Simulation summary

compound, space group, case, functional, remark, result, experiment
V2MoAl, P4_2/mmc, -, DFT (r2SCAN), -, N(E) within ~0.2 eV of EF 1.371 states/eV per atom, -
PbP, P-3m1, -, LDA (VWN), -, N(E) within ~0.2 eV of EF 0.604 states/eV per atom; average vF 7.319 10⁵ m/s, -
HfScAl, P6_3/mmc, -, DFT (LDA), -, N(E) within ~0.2 eV of EF 1.529 states/eV per atom, -
CoW, Pm-3m, -, DFT (r2SCAN), not the ground state, N(E) within ~0.2 eV of EF 0.675 states/eV per atom; average vF 4.944 10⁵ m/s; spin polarization near the Fermi level 15.82 %; largest local magnetic moment (spin contribution) 1.809 μB, -
LaPtGa2, Cmmm, -, DFT (r2SCAN), -, N(E) within ~0.2 eV of EF 0.488 states/eV per atom, -
B5N3As2, Cm, -, SOGGA, -, N(E) within ~0.2 eV of EF 0.056 states/eV per atom, -
Pb2FeTaO6, P4/mmm, -, WC, not the ground state, N(E) within ~0.2 eV of EF 0.306 states/eV per atom; spin polarization near the Fermi level -49.76 %; largest local magnetic moment (spin contribution) 3.299 μB, "Pb2FeTaO6 (alloy, R3m): ordered moment = 3.08 μB (for Fe, 10 K, neutron powder diffraction)"
CrCo, Pnma, at 10 GPa, DFT (r2SCAN), -, N(E) within ~0.2 eV of EF 1.088 states/eV per atom, -